Computed values

According to GFN1-xTB (tight binding), SnSi2 (#44) (on the lattice of GeSi2) (remark: without LO-TO splitting) has a highest phonon wavenumber at q = 0 (without LO–TO splitting) of 553 cm-1.
At the EAM (force field) level, FePtNi2 (Pmm2) (remark: without LO-TO splitting) shows a highest phonon wavenumber at q = 0 (without LO–TO splitting) of 290 cm-1.
At the PBE+D3(BJ) level, alpha-bismuth selenide (remark: without LO-TO splitting) shows a highest phonon wavenumber at q = 0 (without LO–TO splitting) of 179 cm-1. Experimentally, Bi2Se3 (R-3m) has a highest zone-centre phonon of 174.5 cm⁻¹ (single crystal, Raman scattering).
According to PBE, In2AsSb (P-4m2) (remark: without LO-TO splitting) has a highest phonon wavenumber at q = 0 (without LO–TO splitting) of 186 cm-1.
At the r2SCAN level, GaBN2 (#160) (at 5 GPa) (remark: without LO-TO splitting) shows a highest phonon wavenumber at q = 0 (without LO–TO splitting) of 1091 cm-1.
According to PBEsol, 4H-silicon carbide (#186) (-0.8% uniaxial strain along [0001]) (remark: without LO-TO splitting) has a highest phonon wavenumber at q = 0 (without LO–TO splitting) of 917 cm-1. In the lab, unstrained SiC (3C (zinc blende), F-43m) shows a highest zone-centre phonon of 797.5 cm⁻¹ (292 K, FTIR reflectance).
At the vdW-DF-cx level, hexagonal potassium antimonide (at 1.5 GPa) (remark: without LO-TO splitting) shows a highest phonon wavenumber at q = 0 (without LO–TO splitting) of 155 cm-1.
At the GFN1-xTB (tight binding) level, ordered Si0.5Ge0.25Sn0.25 (#156) (+3% biaxial strain in the (0001) plane) (remark: without LO-TO splitting) shows a highest phonon wavenumber at q = 0 (without LO–TO splitting) of 362 cm-1.
According to MACE-MPA-0 (machine-learned potential), cubic potassium hexabromoosmate (remark: without LO-TO splitting) has a highest phonon wavenumber at q = 0 (without LO–TO splitting) of 202 cm-1.
According to GFN1-xTB (tight binding), β-silicon nitride (-3% uniaxial strain along [1-100]) (remark: without LO-TO splitting) has a highest phonon wavenumber at q = 0 (without LO–TO splitting) of 868 cm-1. In experiments on unstrained Si3N4 (beta, P63/m), the highest zone-centre phonon is 1045 cm⁻¹ (ceramic, 300 K, micro-Raman).
According to PBEsol, CdTiPAs (R3m) (+2% biaxial strain in the (0001) plane, other dimensions held) (remark: without LO-TO splitting) has a highest phonon wavenumber at q = 0 (without LO–TO splitting) of 418 cm-1.
At the PET-MAD-S 1.6 (machine-learned potential) level, TiSi2-type RuAl2 (+2% uniaxial strain along [100]) (remark: without LO-TO splitting) shows a highest phonon wavenumber at q = 0 (without LO–TO splitting) of 457 cm-1.